Computed values

PBEsol predicts that PtNi$_5$Ge$_2$Si$_4$ (space group Pm) has an E$_f$ of -0.45 eV per atom.

revPBE predicts that BaTiO$_3$ (space group Amm2) (+1.2% isotropic strain within the (100) plane) (remark: without LO-TO splitting) has a highest optical phonon frequency at Γ of 591 cm^-1. When unstrained BaTiO3 (Amm2) is measured, the highest zone-centre phonon is 532 cm⁻¹ (Raman scattering).

GFN1-xTB (tight binding) predicts that Si$_3$CGe$_2$ (space group P3m1) (-1% isotropic strain within the (10$\bar{1}$0) plane) has an atomic volume of 19.9 Å^3/atom.

HSE06@PBE predicts that a two-dimensional (2D) nanosheet of BiInSe$_3$ (biaxially strained in plane by -0.8%) has a calculated band-gap energy of 1.78 eV.

PBEsol gives TlRbH$_2$ (space group P4/mmm) (remark: doubtful: the gap is so narrow that the bands may be crossed or inverted) a calculated band-gap energy of 0.08 eV.

LDA gives SiS$_2$ (space group Pa$\bar{3}$) (remark: doubtful: it includes the strain energy of another functional's geometry) an E − E(Ibam) of 323.2 meV/atom.

WC predicts that alpha-MnS (space group Fm-3m) (remark: not the ground state) has a magnetization M of 2.16 μB/atom.

GW (G0W0@PBE) predicts that ScAl3N4 (space group Pm-3m) (+1% uniaxial strain along [110]) has a calculated E$_g$ (direct) of 3.488 eV.

PBE gives V$_2$MoP$_{12}$ (space group C2/c) a magnetization M of 0.00 μB/atom.

r2SCAN predicts that Ba$_3$Sn$_2$As$_4$ (space group P2$_1$/c) (uniaxial [001] strain of +3.6%) has a calculated E$_g$ (direct) of 1.024 eV.

PET-OMat-S (machine-learned potential) predicts that tetragonal NiZn has a single-crystal elastic constant C44 of 105.7 GPa, a Poisson's ratio (Hill) of 0.321, a polycrystalline longitudinal sound velocity of 5.175 km s⁻¹, a shear sound speed (polycrystalline) of 2.658 km s⁻¹ and an elastic-constant Debye temperature T$_D$ of 387.0 K.

PBE predicts that InGaZnO$_4$ (space group R3m) has a calculated E$_g$ (direct) of 1.279 eV. When InGaZnO4 (R-3m) is measured, the band gap is 3.5 eV (single crystal).

PBE predicts that ScTaO4 (space group P-4m2) (remark: doubtful: it includes the strain energy of another functional's geometry) has an E$_f$ of -3.10 eV per atom.

PBEsol gives TiAl (space group P$\bar{6}$m2) an average DOS within approximately ±0.2 eV of the Fermi level of 1.258 states/eV per atom and an avg. Fermi velocity v$_F$ of 2.985 10⁵ m/s.

PBE gives Zn$_2$SeTe (space group P3m1) (applied [11$\bar{2}$0]–[1$\bar{1}$00] shear of +4.5%) a wavenumber of the lowest-lying optical phonon at the Brillouin zone centre (negative if imaginary) of 43.94 cm^-1.

PBE predicts that CuFeSe$_2$ (space group P3m1) (+0.75% isotropic strain within the (0001) plane) has a lattice parameter along the a axis of 3.935 Å, a c of 6.487 Å, a ρ of 5.294 g/cm3, an average nearest-neighbor distance ⟨d$_{NN}$⟩ of 2.384 Å, a minimum first-shell distance around Se of 2.345 Å and a first-shell Se bond distance (max.) of 2.444 Å. Experiment gives unstrained CuFeSe2 (eskebornite, Pm-3m) a density of 5.44 g/cm³ (calculated from X-ray cell).

PBE gives ZrTiO$_4$ (space group Pc) (at the lattice parameters of HfZrO$_4$) an average nearest-neighbor distance ⟨d$_{NN}$⟩ of 1.960 Å and a mean distance d$_{avg}$ of the 7 nearest atoms from the Ti site of 2.166 Å.

r2SCAN gives Al (space group Fm$\bar{3}$m) (remark: doubtful) an avg. Fermi velocity v$_F$ of 14.87 10⁵ m/s.

HSE06@PBE predicts that SnWO5 (space group I4mm) has a calculated band-gap energy of 4.01 eV.

WC predicts that LaRhPb$_3$ (space group I4mm) has an average DOS within approximately ±0.2 eV of the Fermi level of 0.385 states/eV per atom.

PBEsol predicts that Au3Ag3Sn2 (space group Pmm2) (at 2.5 GPa) has a lattice parameter along the a axis of 2.999 Å, a b-axis length of 9.323 Å, a c of 5.263 Å, a ρ of 13.00 g/cm3, an average nearest-neighbor distance ⟨d$_{NN}$⟩ of 2.859 Å and a minimum first-shell distance around Sn of 2.971 Å.

LDA predicts that Pb7S4Se3 (space group R3m) has a configurational energy relative to the ordered R$\bar{3}$m structure containing 29% unlike pairs of 0.017 meV/atom.

SevenNet-l3i5 (machine-learned potential) predicts that InGaS3 (space group R32) (-0.8% biaxial strain in the (0001) plane) has an energy relative to the unstrained structure of 1.359 meV/atom and a half-trace of the in-plane stress tensor (compression negative) of -1.317 GPa.

PBE predicts that InSbO4 (space group P-4m2) (remark: doubtful) has an average DOS within approximately ±0.2 eV of the Fermi level of 0.025 states/eV per atom.